First-principles data

Formula, Space group, Theory, ΔEf [eV per atom], measured
Nd2Ge3O9, P-1, r2SCAN, -2.56, -
C40 titanium disilicide, P6222, PBEsol, -0.65, "TiSi2 (Fddd): formation enthalpy = -170 kJ/mol, or -0.59 eV per atom (give or take 0.029, by high-temperature calorimetry)"